At the r²SCAN+rVV10 level, ZrTaSi2 in P4/mmm shows an average DOS within approximately ±0.2 eV of the Fermi level of 0.482 states/eV per atom and an average Fermi velocity of 5.041 10⁵ m/s. At the PBEsol level, SnAl₂Ga₂O₈ in C2/m shows a K0 of 163 GPa. At the PBEsol level, TiO2-II in Pbcn shows a theoretical density of 4.348 g/cc, an average nearest-neighbor distance ⟨dNN⟩ of 1.871 Å, a length of lattice vector a of 4.541 Å, a lattice parameter b of 5.498 Å, a c-axis length of 4.886 Å and an average of the 6 shortest interatomic distances from the Ti site of 1.968 Å. In experiments on it, the density is 4.33 g/cm³ (columbite TiO2-II) and a = 4.531, b = 5.501, c = 4.906 Å (powder, on the paper's own axes). At the r2SCAN level, In₉MgLa₂ in P3̄m1 (under biaxial strain of +3% in the (0001) plane) shows a length of lattice vector a of 6.837 Å, a c-axis length of 8.115 Å, a theoretical density of 6.751 g/cc, an average nearest-neighbor distance ⟨dNN⟩ of 3.273 Å, a minimum first-shell distance around La of 3.400 Å and a maximum first-shell La–neighbour separation r_max of 3.423 Å. At the PBEsol level, BeLiAs in P4/nmm (uniaxial strain ε = -1% along [100]) shows a calculated E_gap of 0.9 eV. At the SevenNet-0+D3(BJ) (machine-learned potential) level, ScInO₃ in C2/m (remark: without LO-TO splitting) shows a highest phonon wavenumber at q = 0 (without LO–TO splitting) of 638 cm^-1. According to PBE+SOC, a sheet of GeTe (+1% biaxial strain in its plane) has an electron affinity (EA) of 3.4 eV. According to PBE, Pb₂ScSbO₆ in Imm2 (biaxially strained by -2.4% in the (100) plane, cell otherwise fixed) has an effective mass of electrons of 0.33 m₀. According to PBEsol, RbDyPdO3 in Imm2 has an average volume per atom of 15 Å^3/atom. At the EAM (force field) level, CuAg₃Co₂ in P2/m (at 3 gigapascals) shows an average volume per atom of 14 Å^3/atom. At the MACE-MPA-0 (machine-learned potential) level, ordered CuIn₀.₅Ga₀.₅O₂ in P3̄m1 shows a K0 of 129 GPa. At the HSE06@PBE level, HfSi2O6 in C222 (at 12 GPa) shows a calculated direct gap Eg,dir of 6.622 eV. At the PET-OMat-S (machine-learned potential) level, NiAs-type MoN (under biaxial strain of +0.75% in the (0001) plane) shows an energy relative to the unstrained structure of 2.040 meV/atom and an avg. in-plane stress (+ = tension) of 4.291 GPa. At the PBE level, Hg₂AsI in P3m1 shows a theoretical density of 6.846 g/cc, an average nearest-neighbor distance ⟨dNN⟩ of 2.730 Å, a length of lattice vector a of 4.598 Å, a c-axis length of 7.989 Å and an average of the 4 shortest interatomic distances from the I site of 3.248 Å. According to PBEsol, HfZrO4 in Pc (-1.5% biaxial strain in the (001) plane) has a length of lattice vector a of 4.957 Å, a lattice parameter b of 5.159 Å, a c-axis length of 5.106 Å, a theoretical density of 8.488 g/cc, an average nearest-neighbor distance ⟨dNN⟩ of 2.052 Å and a minimum first-shell distance around O of 2.015 Å. According to PBE+D3(BJ), ordered GeSSe₀.₅Te₀.₅ in P3m1 has an E_f of -0.2 eV atom⁻¹.